DFT results

With DFT-PBE, we obtain for La2YScO6 (P3m1) (remark: without LO-TO splitting) a highest optical phonon frequency at Γ of 574 1/cm. With PBE+D3(BJ), we obtain for NbS2Se2W (P-6m2) (+2% isotropic strain within the (0001) plane) a density of states N(E) averaged over approximately EF ± 0.2 eV of 0.451 states/eV per atom, a strain energy per atom of 10.31 meV/atom and an average in-plane normal stress (+ tensile, − compressive) of 4.409 GPa. With DFT-PBE, we obtain for BRe3 (Cmcm) ([010] axis strained uniaxially by +1%) a volume of 13 A^3/atom. Experiment gives unstrained BRe3 (Cmcm) a volume of 12.21 Å³/atom (diffraction). Calculations on MoN6W5 (Imm2) with DFT-r2SCAN yield a d_max from Mo to its first coordination shell of 2.555 Å. Calculations on HfGeO4 (Cmmm) (-1.6% biaxial strain in the (010) plane) with DFT-r2SCAN yield a calculated energy gap of 2.5 eV. Calculations on MgS3Ti (P1) with DFT-r2SCAN yield a lattice parameter a of 3.533 Å, a unit cell dimension b of 6.122 Å, a c-axis lattice parameter of 9.426 Å, a calculated density of 2.794 g/cm³ and an average distance from each atom to its closest neighbor of 2.371 Å. With DFT-r2SCAN, we obtain for AlCu (P4/mmm) (-1% isotropic strain within the (110) plane) (remark: without LO-TO splitting) a highest optical phonon frequency at Γ of 278 1/cm. With PBE+D3(BJ), we obtain for Cl6GaSc (R3) a calculated density of 2.781 g/cm³, an average distance from each atom to its closest neighbor of 2.405 Å, a lattice parameter a of 6.203 Å, a c-axis lattice parameter of 17.60 Å and an average nearest-neighbor distance at the 6-coordinate Ga site of 2.394 Å. With DFT (LDA), we obtain for AlO3Sc (Cm) (-2.4% [100] uniaxial strain, lateral dimensions fixed) (remark: doubtful: the differences between the cells may be largely numerical noise or rounding) a conduction-band effective mass of 1.59 m_0. Calculations on Ge3HfO8 (P2/m) with DFT-r2SCAN yield a harmonic mean of the directional hole effective masses of 1.524 m_0. Calculations on TlCuZrN2 (P-4m2) with PET-OMat-S (machine-learned potential) yield an enthalpy of formation of -0.4 eV atom⁻¹. With DFT-PBEsol, we obtain for CoRh (P-6m2) a lowest optical-branch frequency at the BZ center (negative for an imaginary mode) of 161.6 1/cm.